When Pt2TeSeS2 (space group P3m1) (superlattice with a 1 + 1 repeat) is calculated with rev-vdW-DF2, the volume is 20.0 Å³/atom.
When InScTe2 (space group P-6m2) (superlattice with a 4 + 4 repeat) is calculated with r2SCAN, the volume is 30.0 Å³/atom.
When Ag2Tl2SeS (space group P4mm) (superlattice with a 1 + 1 repeat) is calculated with HSE06, the volume is 25.5 Å³/atom.
As measured, CuKC2 (P42/mmc) has a volume of 22.92 Å³/atom (diffraction). We ran LDA on CuKC2 (space group P42/mmc) (remark: doubtful: it relaxed to a cell whose proportions differ from the given one's by over 8%) and found that its volume is 20.5 Å³/atom.
Measurements on KCl (Fm-3m) find a volume of 31.15 Å³/atom (diffraction). When rock-salt KCl (space group Fm-3m) is calculated with AM05, the volume is 32.0 Å³/atom.
When AuPdPtTi (space group I-4m2) is calculated with EAM (force field), the volume is 16.1 Å³/atom.
We ran PET-MAD-S 1.6 (machine-learned potential) on ZnFrAs (space group P-6m2) and found that its volume is 32.2 Å³/atom.
When Co2ZrLaSi2 (space group P-3m1) is calculated with r2SCAN, the volume is 17.7 Å³/atom.
We ran r2SCAN on Al2GaInN3P (space group R3m) (superlattice with a 2 + 2 repeat) and found that its volume is 13.9 Å³/atom.
When La2AgAuO4 (space group P2) (2 + 2 superlattice) is calculated with SevenNet-0+D3(BJ) (machine-learned potential), the volume is 18.1 Å³/atom.
Experiment gives HgTe (F-43m) a volume of 33.85 Å³/atom (diffraction). We ran AM05 on rock-salt HgTe and found that its volume is 27.3 Å³/atom.
When AgYMgLi (space group F-43m) (superlattice with a 1 + 1 repeat) is calculated with MS2, the volume is 21.7 Å³/atom.
We ran SevenNet-l3i5 (machine-learned potential) on MnRhCoGa (space group F-43m) and found that its volume is 13.0 Å³/atom.
We ran PBEsol on Zn4SSe3 (space group I-42m) and found that its volume is 21.6 Å³/atom.
When Cu3SrSi (space group P4/nmm) is calculated with HSE06, the volume is 18.2 Å³/atom.
When PtCo3 (space group I4/mmm) is calculated with EAM (force field), the volume is 11.9 Å³/atom.
We ran PBEsol on Ga3Al3Rh4Ir2 (space group Pmmm) (superlattice with a 1 + 1 repeat) and found that its volume is 13.4 Å³/atom.
We ran r2SCAN on ZnNb3 (space group Pm-3n) and found that its volume is 17.0 Å³/atom.
We ran HSE06+D3 on SiGeS2Se2 (space group C2/m) (superlattice with a 2 + 2 repeat) and found that its volume is 28.9 Å³/atom.
We ran PET-MAD-S 1.6 (machine-learned potential) on AlSiSb (space group P3m1) and found that its volume is 26.2 Å³/atom.
We ran HSE12s on Sn2Au2Ca (space group C2/m) and found that its volume is 24.6 Å³/atom.
In the lab, Ir3V (Pm-3m) shows a volume of 13.83 Å³/atom (diffraction). When Cu3Au-type Ir3V is calculated with r2SCAN, the volume is 13.8 Å³/atom.
When BiCu2Ca2Sb (space group P-4m2) (superlattice with a 2 + 2 repeat) is calculated with PET-OMAD-S (machine-learned potential), the volume is 23.0 Å³/atom.
When PdPt2NiSiGe (space group P3m1) (2 + 2 superlattice) is calculated with r2SCAN, the volume is 14.7 Å³/atom.
We ran MACE-MPA-0 (machine-learned potential) on GaCo3 (space group I4/mmm) and found that its volume is 11.6 Å³/atom.
We ran OFR2 on CdAuSc (space group P4/mmm) and found that its volume is 19.2 Å³/atom.
When AlAuHf2 (space group I4/mmm) is calculated with PBEsol, the volume is 18.3 Å³/atom.
We ran PBEsol on InGaAs2 (space group P3m1) (3 + 3 superlattice) and found that its volume is 25.5 Å³/atom.
When Al2SeSBr2 (space group Pm) is calculated with rev-vdW-DF2, the volume is 26.1 Å³/atom.
When Mg2C3 (space group C2/m) is calculated with PBEsol, the volume is 10.8 Å³/atom.
We ran PBEsol on CuCo2 (space group I4/mmm) and found that its volume is 10.7 Å³/atom.
When Ti2CdAu (space group P21/m) (2 + 2 superlattice) is calculated with MACE-MPA-0 (machine-learned potential), the volume is 17.6 Å³/atom.